Computed values

Q: What does r2SCAN give for La7B in P2/m?
A: The density is 5.97 g/cm³, the cohesive energy is 4.31 eV/atom and the states at Fermi level is 0.87 per eV per atom.

Task: estimate the r2SCAN+U result for GaTi3O6 in P-1, no. 2.
Answer: formation energy -2.90 eV per atom

Task: estimate the r2SCAN+U result for FeSc3O6 in Ia-3, no. 206.
Answer: density 4.12 g/cm³ and energy above competing phases 27 meV/atom

Task: estimate the r2SCAN+rVV10 result for MoH2F8 in Cmc2_1, no. 36.
Answer: formation energy -2.32 eV per atom

Task: estimate the r2SCAN result for BaAc3Mn4O12 in I4/mmm, no. 139.
Answer: largest atomic moment 3.22 μB, magnetisation 0.71 T, size of the spin polarisation at Fermi level 100 % and lead of parallel spins over the best other order 84 meV per magnetic atom

Q: What does r2SCAN+U give for CaLa3Mn2TiNbO12 in P1, no. 1?
A: The magnetic moment is 0.00 μB per atom.

Task: estimate the r2SCAN+rVV10 result for a MnV4Te4(30-2) slab in Cm, no. 8.
Answer: surface energy 0.59 J/m²

Task: estimate the HSE06 result for B24C3O2 in Cm, no. 8.
Answer: calculated least direct gap 3.46 eV

Q: What does r2SCAN+rVV10 give for PdTe4 in P2_1/m, no. 11?
A: The density is 7.62 g/cm³, the energy above competing phases is 47 meV/atom, the cohesive energy is 3.05 eV/atom and the states at Fermi level is 0.50 per eV per atom.

Task: estimate the r2SCAN result for Hf5Nb3 in R-3m, no. 166.
Answer: density 11.77 g/cm³, energy above competing phases 58 meV/atom, cohesive energy 6.33 eV/atom and states at Fermi level 0.99 per eV per atom

Q: What does r2SCAN+DMFT at 600 K, paramagnetic give for Ti4O3N in Pm-3m, no. 221?
A: The mass enhancement by DMFT is 1.48, the electronic heat capacity coefficient γ by DMFT, per formula unit is 16.1 mJ/(mol K²), the largest instantaneous local moment along one axis by DMFT is 1.63 μB, the paramagnet's largest lasting local moment along one axis by DMFT is 0.44 μB and the paramagnet's gap by DMFT is 0.0 eV.

Q: What does r2SCAN give for magnesium metagermanate perovskite in Pnma, no. 62?
A: The volume is 9.7 Å³ per atom.
As measured, MgGeO3 (C2/c) has a volume of 10.88 Å³/atom (293 K, diffraction).

Task: estimate the HSE06 result for Lu2Sc7N9 in R-3.
Answer: magnetic moment 0.00 μB per atom

Q: What does r2SCAN+rVV10 give for Al2SnAs2 in R3m, no. 160?
A: The density is 4.41 g/cm³, the energy above competing phases is 74 meV/atom, the cohesive energy is 3.83 eV/atom and the states at Fermi level is 0.10 per eV per atom.

Task: estimate the r2SCAN result for a TaNb2N5(110) slab in Cmcm, no. 63.
Answer: surface energy 1.12 J/m²

Q: What does r2SCAN+U give for ZnMnO2 in I-42d, no. 122?
A: The shear modulus is 32 GPa and the Young's modulus is 89 GPa.